formula	symmetry	system	method	remark	result	experiment
ScPd$_4$AlGa$_2$	P4/mmm	-	MACE-MPA-0 (machine-learned potential)	doubtful: it relaxed to a cell whose proportions differ from the given one's by over 8%; without LO-TO splitting	highest phonon wavenumber at q = 0 (without LO–TO splitting) 253 cm-1	-
rock-salt SrO	Fm-3m	-2.4% biaxial strain in the (110) plane	DFT (r2SCAN)	-	E$_{strained}$ − E$_{unstrained}$ 12.86 meV/atom; average in-plane stress (tensile positive) -4.934 GPa	-
CsKCd$_2$P$_2$	P-3m1	-	DFT (PBEsol)	-	Debye temperature (elastic) 234.6 K	-
HfZr$_2$SeS$_5$	Cm	-	r2SCAN+D3(BJ)	-	cell volume per atom 23.1 A^3/atom	-
YAuZnAl$_2$	I4mm	-	hybrid DFT (HSE06)	-	computed E$_{gap}$ 0.00 eV	-
Zr$_2$FeRh	P4/mmm	-	DFT (r2SCAN)	without LO-TO splitting	highest phonon wavenumber at q = 0 (without LO–TO splitting) 241 cm-1	-
2H-MoTe2	P63/mmc	+3.6% shear strain between [11-20] and [0001]	rVV10	without LO-TO splitting	highest phonon wavenumber at q = 0 (without LO–TO splitting) 273 cm-1	unstrained MoTe2 (P63/mmc): highest zone-centre phonon 290 cm⁻¹ (micro-Raman)
Rh$_3$Al	Pm-3m	-	MS0	-	cell volume per atom 13.5 A^3/atom	-
Tl2Au2Se3S	Amm2	-1.2% uniaxial strain along [010]	hybrid DFT (HSE06)	doubtful	computed direct band gap 1.299 eV	-
K$_3$TaS$_4$	I-43m	-	PET-OMat-S (machine-learned potential)	-	lowest optical-branch frequency at the BZ center (negative for an imaginary mode) 46.10 cm-1	-
FeRuGa$_6$	Pmn2$_1$	-	hybrid DFT (HSE06)	-	mean interatomic distance between ruthenium and its 9 nearest neighbouring atoms 2.528 Å	-
SnO2	P3221	-	DFT (r2SCAN)	-	cell volume per atom 16.7 A^3/atom	SnO2 (P42/mnm): volume 11.92 Å³/atom (diffraction)
Ti$_6$Zn$_2$AlIn$_3$	I4mm	-	SevenNet-l3i5 (machine-learned potential)	-	B$_0$ 109 GPa	-
Ba$_2$SrNSb	P4/mmm	-	hybrid DFT (HSE06)	-	electron effective mass m* 0.17 m_0	-
HfZrTi2Nb2N6	Amm2	-	SevenNet-l3i5 (machine-learned potential)	-	cell volume per atom 11.0 A^3/atom	-
Cu$_4$Sn	I4/m	-1.6% biaxial strain in the (001) plane	optB88-vdW	-	N(E) within ~0.2 eV of E$_F$ 0.268 states/eV per atom; E$_{strained}$ − E$_{unstrained}$ 2.024 meV/atom; average in-plane stress (tensile positive) -1.735 GPa	-